Calculated properties

Compound & Space group & System & lab value & Functional & Result \\
\hline
ScAlN2 & Pmc21 & -0.75% uniaxial strain along [010] & - & DD-r²SCANH & calculated minimum direct energy gap 3.891 eV \\
Al₂BAs₃ & P3m1 & P = 1.5 GPa & - & r²SCAN & mean atomic volume 19.6 Å³/atom \\
chalcopyrite AgGaSe₂ & - & - & band gap 1.8 eV (powder, optical band gap) & B1WC & calculated minimum direct energy gap 1.329 eV \\
Mn₂CoAl & F-43m & under biaxial strain of +3% in the (110) plane, other dimensions fixed & unstrained Mn2CoAl (F-43m): saturation moment per atom 0.5 μB (polycrystal, 5 K, SQUID magnetometry) & WC & magnetization M 1.93 Bohr magnetons per atom \\